Compound & Symmetry & System & Method & Remark & Result & experimental value \\
\hline
Mg4HgSTe4 & R3m & - & DFT-PBEsol & - & E_f -0.76 eV per atom & - \\
HfCu2 & P6/mmm & - & DFT-r2SCAN & - & volume per atom 14.8 Å³/atom & - \\
Mn2CSb & P63/mmc & - & mBEEF & - & net magnetic moment μ 1.28 μB per atom & - \\
tungsten digermanide & I4/mmm & +0.75% [100] uniaxial strain & DFT-HSE06 & without LO-TO splitting & highest Γ-point phonon frequency 283 1/cm & - \\
W2V2Si3Ge & Pm & - & DFT-r2SCAN & - & electron-phonon resistivity at 300 K 34.0 uOhm cm & - \\
HfSn2Se6 & R-3 & +3.6% [11-20] uniaxial strain & vdW-DF-cx & - & mean density of states in a window of roughly ±0.2 eV centred on EF 0.162 states/eV per atom & - \\
NaMnSb & P4/nmm & -1.5% [100] uniaxial strain & DFT-r2SCAN & - & volume per atom 26.2 Å³/atom & - \\
RhSn & P63/mmc & - & SG4 & without LO-TO splitting & highest Γ-point phonon frequency 211 1/cm & - \\
Heusler MnCo2Sn & - & +2.25% [110]/[001] shear strain & DFT-HSE06 & - & net magnetic moment μ 1.86 μB per atom & unstrained MnCo2Sn (Fm-3m): saturation moment per atom 1.27 μB (saturation magnetisation) \\
titanium orthosilicate & Cmmm & +4.5% [010]/[001] shear strain & DFT (LDA) & - & calculated minimum direct band gap 0.970 eV & - \\
AgAlS2 & R-3m & - & SCAN+rVV10 & - & calculated minimum direct band gap 2.599 eV & AgAlS2 (I-42d): band gap 3.13 eV (single crystal, room-temperature gap) \\
BiSb3Te4S2 & Pm & - & MACE-MPA-0+D3(BJ) (machine-learned potential) & - & bulk modulus K 31 GPa & - \\
Ag2InGaTe4 & I-4 & under 8 GPa pressure & DFT-PBEsol & - & volume per atom 27.7 Å³/atom & - \\
ZnNbF6 & P312 & +2.4% (0001) biaxial strain & PET-OMAD-S (machine-learned potential) & without LO-TO splitting & highest Γ-point phonon frequency 591 1/cm & - \\
V2NP & P63/mmc & - & TPSS & - & E_f -0.92 eV per atom & - \\
NiSn & P63/mmc & - & WC & - & mean density of states in a window of roughly ±0.2 eV centred on EF 0.517 states/eV per atom; average Fermi velocity 7.029 10⁵ m/s & - \\
Li2B & R-3m & using the Mg2B cell parameters & BLYP & - & mean density of states in a window of roughly ±0.2 eV centred on EF 0.285 states/eV per atom & - \\
ZrPtO4 & I41md & - & HSEsol & - & electron effective mass m* 1.03 m0 & - \\
HgPO2I & P21/m & - & r2SCAN+rVV10 & - & E_f -0.99 eV per atom & - \\
Sc4Pt3 & R-3m & - & DFT-r2SCAN & - & mean density of states in a window of roughly ±0.2 eV centred on EF 0.493 states/eV per atom & - \\
InGa5Sb5As & P3m1 & - & PET-OMat-S+D3(BJ) (machine-learned potential) & - & lowest Γ-point phonon frequency excluding acoustic modes (imaginary reported as negative) 25.09 1/cm & - \\
LiCu2SbS4 & I-42m & - & DFT (LDA) & doubtful: the gap is so narrow that the bands may be crossed or inverted & calculated bandgap energy 0.13 eV & - \\
CaPdCu & Imma & - & DFT-PBEsol & without LO-TO splitting & highest Γ-point phonon frequency 241 1/cm & - \\
Mg2CdO3 & Cmcm & - & AM05 & doubtful: it includes the strain energy of another functional's geometry & E_f -2.11 eV per atom & - \\
Sc2MoO6 & I-42m & - & PET-OMat-S (machine-learned potential) & - & bulk modulus K 142 GPa & - \\
NiCu3 & Cmmm & - & TM & - & volume per atom 11.0 Å³/atom & - \\
NaInP2Se3S3 & P1 & using the NaAlP2Se3S3 cell parameters & rVV10 & - & lowest Γ-point phonon frequency excluding acoustic modes (imaginary reported as negative) 37.38 1/cm & - \\
Y2IrSi & Amm2 & - & DFT-PBEsol & - & volume per atom 21.3 Å³/atom & - \\
Ca3Mg2Cu2As4 & P-3m1 & using the Sr3Mg2Cu2As4 cell parameters & PET-OMat-S+D3(BJ) (machine-learned potential) & - & lowest Γ-point phonon frequency excluding acoustic modes (imaginary reported as negative) 52.20 1/cm & - \\
PtPd2Ga & P4/mmm & - & DFT-HSE06 & - & mean density of states in a window of roughly ±0.2 eV centred on EF 0.577 states/eV per atom; average Fermi velocity 4.410 10⁵ m/s; G_VRH 54.50 GPa; Hill-averaged Young's modulus 149.4 GPa; elastic constant C11 233.9 GPa; elastic constant C12 165.3 GPa & - \\
LaNiSi2 & R-3m & on the lattice of SrNiSi2 & r2SCAN+rVV10 & - & basal-plane resistivity scaling figure of merit (ρ0λ) 14.25 10⁻¹⁶ Ω m²; ρ × λ parallel to the c axis 18.84 10⁻¹⁶ Ω m² & - \\
alpha-strontium metasilicate & - & +3.6% (001) biaxial strain & DFT-PBEsol & doubtful: two programs disagree under PBEsol & ΔE vs. the undeformed cell 11.66 meV atom⁻¹ & - \\